Calculated properties

| Compound | Space group | System | Theory | Volume [A^3/atom] | measured |
|---|---|---|---|---|---|
| monoclinic Ni2Co3RuSi4 | #10 | - | DFT (r2SCAN) | 12 | - |
| tetragonal CaMoO3 | #140 | - | DFT (PBEsol) | 12 | CaMoO3 (Pnma): volume 11.84 Å³/atom (diffraction) |
| rhombohedral BaLaNO | #160 | -2.4% biaxial strain in the (0001) plane | DFT (r2SCAN) | 19 | - |
| Ba3Ga2O6 | R-3c | - | DFT (PBEsol) | 17 | - |
| monoclinic C2HgN2Se2 | #14 | -1% uniaxial strain along [010] | rVV10 | 21 | - |
| triclinic C8H9N3O2Se2 | #2 | - | HSE06+D3(BJ) | 11 | - |
| hexagonal Sc6GaSi | #187 | - | DFT (PBEsol) | 20 | - |
| rhombohedral Mg2ScTaO6 | #146 | - | MACE-MPA-0 (machine-learned potential) | 11 | - |